Crystal & Space group & System & Method & Volume [Å³/atom] & experiment \\
\hline
hcp ruthenium metal & - & - & GGA-PBEsol & 13.3 & volume 13.55 Å³/atom (diffraction) \\
W2IrPt & Pmm2 & - & GGA-PBE & 15.3 & - \\
cubic SrF2 & Fm-3m & - & PET-OMat-S (machine-learned potential) & 16.8 & volume 15.54 Å³/atom (diffraction) \\
zinc-blende indium(III) phosphide & F-43m & +2% equibiaxial strain in (110) & GFN1-xTB (tight binding) & 27.3 & unstrained InP (F-43m): volume 25.03 Å³/atom (diffraction) \\
hexagonal close-packed lanthanum & - & - & GGA-PBE & 39.4 & La (Fm-3m): volume 37.03 Å³/atom (diffraction) \\
normal spinel magnesium aluminum oxide & - & uniaxial [001] strain of -2% & PET-OMAD-S (machine-learned potential) & 9.5 & unstrained MgAl2O4 (Fd-3m): volume 9.87 Å³/atom (diffraction) \\
delta-Al3Ni2 & P-3m1 & at 2 GPa & GGA-PBEsol & 13.3 & - \\
hcp Mg & P63/mmc & - & GGA-PBE & 22.8 & volume 23.24 Å³/atom (diffraction) \\
3R-CaSi2 & R-3m & +2.4% uniaxial strain along [11-20] & GGA-PBEsol & 22.2 & unstrained CaSi2 (P-3m1): volume 22.25 Å³/atom (diffraction) \\
WTaC2 & Imm2 & - & SevenNet-0 (machine-learned potential) & 11.1 & - \\
SbAlP2 & P3m1 & - & GGA-PBEsol & 25.3 & - \\
3R-tungsten disulphide & R3m & - & vdW-DF2 & 20.1 & volume 17.74 Å³/atom (diffraction) \\
diyttrium carbide & R-3m & -2% equibiaxial strain in (0001) & PET-MAD-S 1.6 (machine-learned potential) & 22.6 & unstrained Y2C (R-3m): volume 22.71 Å³/atom (diffraction) \\
AgAl6 & R-3 & - & EAM (force field) & 16.7 & - \\
L11 PtCu & - & - & r²SCAN & 13.6 & - \\
NiSn2 & P-3m1 & - & r²SCAN & 20.3 & - \\
CaF2-type nickel disilicide & - & P = 20 GPa & CHGNet 0.3.0 (machine-learned potential) & 11.9 & NiSi2 (Fm-3m) at ambient pressure: volume 13.17 Å³/atom (diffraction) \\
SnSi7 & R3m & - & GGA-PBE & 22.2 & - \\
L1₂-ordered AgPt3 & - & - & GGA-PBEsol & 15.3 & volume 14.83 Å³/atom (diffraction) \\
BaAgBi & P63/mmc & - & DFT-LDA & 30.9 & volume 32.17 Å³/atom (293 K, diffraction) \\
L12 PdCu3 & Pm-3m & +1.6% equibiaxial strain in (001) & r²SCAN & 12.5 & unstrained PdCu3 (Pm-3m): volume 12.56 Å³/atom (diffraction) \\
IrAgCu2 & P3m1 & - & PET-OMAD-S (machine-learned potential) & 13.5 & - \\
beta1-NiZn & P4/mmm & - & GGA-PBE & 12.1 & volume 12.19 Å³/atom (diffraction) \\
MAX-phase Ti2CGe & - & P = 12 GPa & DFT-LDA & 12.0 & - \\